Computed values

[PBEsol] hexagonal BaLiAs (#187), 1.5 GPa: volume per atom = 25.5 Å^3/atom
[PBEsol] Cd2TiSnO6 (R3): volume per atom = 12.4 Å^3/atom
[PBE] rhombohedral ZnCaC2O6 (#148): volume per atom = 11.1 Å^3/atom
[vdW-DF-cx] indium monophosphide, 1 GPa: volume per atom = 25.7 Å^3/atom; vs observed: InP (F-43m) at ambient pressure: volume = 25.03 Å³/atom (diffraction)
[PET-MAD-S 1.6+D3(BJ) (machine-learned potential)] aluminium arsenide, under biaxial strain of +2% in the (111) plane: volume per atom = 23.3 Å^3/atom; vs observed: unstrained AlAs (F-43m): volume = 22.67 Å³/atom (diffraction)
[PET-OMAD-S (machine-learned potential)] tetragonal TaTiC2 (#141): volume per atom = 10.4 Å^3/atom
[PBEsol] TaMoCO (P3m1): volume per atom = 10.7 Å^3/atom
[PBEsol] rhombohedral AlBNAs (#160), under biaxial strain of -3% in the (0001) plane: volume per atom = 11.8 Å^3/atom